Simulation summary

When MnGaGe (No. 139) is calculated with MACE-MPA-0 (machine-learned potential), the shear modulus (Hill average) is 54.97 GPa, the Young's modulus (Hill average) is 138.2 GPa, the elastic constant C11 is 151.1 GPa, the elastic constant C12 is 54.04 GPa, the elastic constant C13 is 57.33 GPa and the elastic constant C33 is 226.7 GPa. When Nb_As (3-fold site) in arsenic(III) selenide (No. 12) (site fraction 1/12) is calculated with DFT (LDA) (remark: doubtful: it includes the strain energy of another functional's geometry), the substitution energy is -0.2 eV. When the (11-20) facet of ordered Sr0.25Ca0.75Cu (No. 156) (slab thickness = 4.2 Å) is calculated with DFT-PBEsol (remark: doubtful), the density of states within about 0.2 eV of the Fermi level is 0.471 states/eV per atom. Experimentally, CdSe0.8Te0.2 (alloy, P63mc) has a band gap of 1.56 eV (film, optical absorption). When the (100) surface of Cd5Se4Te (I-4) (14.6 Å film) is calculated with HSE03, the calculated band gap is 1.3 eV. When SrAu6Ga2 (No. 12) is calculated with r2SCAN-L, the density of states within about 0.4 eV of the Fermi level is 0.338 states/eV per atom. When Hf3ZrTi4Mn4Ru4 (P-43m) is calculated with MACE-MPA-0 (machine-learned potential), the transverse speed of sound in a polycrystal is 2.836 km/s and the elastic Debye temperature is 378.7 K. We ran MS2 on ScPt5As (No. 123) (remark: doubtful: the average over energy may be far from the value at the Fermi level itself, and can even change the other way) and found that its density of states within about 0.4 eV of the Fermi level is 0.254 states/eV per atom. Measurements on undoped SrHfO3 (cubic perovskite, Pm-3m) find a band gap of 6.1 eV. We ran DFT-PBEsol on Lu_Sr in tetragonal strontium hafnium oxide (No. 140) (site fraction 1/6) and found that its calculated widest gap near the Fermi level is 4.231 eV and its calculated gap between filled and empty levels is 0.000 eV. We ran PET-OMAD-S (machine-learned potential) on the (11-20) facet of ordered In0.75Al0.25Sb (No. 156) (slab thickness = 4.5 Å) and found that its surface energy is 0.4 J/m2. Experiment gives YNbO4 (C2/c) a band gap of 4.56 eV (monoclinic fergusonite, powder, 300 K, diffuse reflectance). When fergusonite YNbO4 (C2/c) is calculated with hybrid DFT (HSE06), the calculated band gap is 5.2 eV. We ran WC on the (100) facet of BaNbRhAs2 (No. 119) (slab thickness = 8.2 Å) (remark: doubtful: it includes the strain energy of another functional's geometry) and found that its surface energy is 1.2 J/m2. We ran DFT-PBEsol on S_P (site 5 of 6) in ordered GaP0.75As0.25 (No. 6) (site fraction 1/12) and found that its substitution energy is 0.4 eV.